Simulation summary

C$_{12}$H$_{26}$O$_{2}$ in P2$_{1}$/c, #14; r2SCAN; r2SCAN gap without the coupling: 6.29 eV
zircon-type ScVO4 in I41/amd; HSE06; computed band gap: 4.16 eV; vs expt.: optical gap 3.49 eV (77 K, lowest band of the luminescence excitation spectrum)